Task: estimate the PET-MAD-S 1.6+D3(BJ) (machine-learned potential) result for trigonal TiSn2S4Se2 (space group No. 164).
Answer: incompressibility 38 GPa

Q: What does PET-OMat-S (machine-learned potential) give for trigonal Co5AgNi4 (space group No. 156)?
A: The incompressibility is 179 GPa.

Q: What does SevenNet-0 (machine-learned potential) give for MnCoAs4 (space group P2/m)?
A: The incompressibility is 138 GPa.

In the lab, RbH (Fm-3m) shows a bulk modulus of 10 GPa (powder, high-pressure X-ray diffraction).
Task: estimate the r²SCAN result for cubic RbH (space group No. 225) (using the CsH cell parameters).
Answer: incompressibility 6 GPa

Q: What does SevenNet-0 (machine-learned potential) give for HfSiC2 (space group P63mc)?
A: The incompressibility is 191 GPa.

As measured, CaMg2Bi2 (P-3m1) has a bulk modulus of 37 GPa (synchrotron XRD in a diamond anvil cell).
Task: estimate the SevenNet-l3i5+D3(BJ) (machine-learned potential) result for trigonal CaMg2Bi2 (space group No. 164).
Answer: incompressibility 40 GPa

Q: What does MACE-MPA-0 (machine-learned potential) give for monoclinic SnCdZn2O4 (space group No. 6)?
A: The incompressibility is 68 GPa.

Q: What does PET-OMat-S (machine-learned potential) give for Zn2Mn2AsSb (space group P4mm)?
A: The incompressibility is 17 GPa.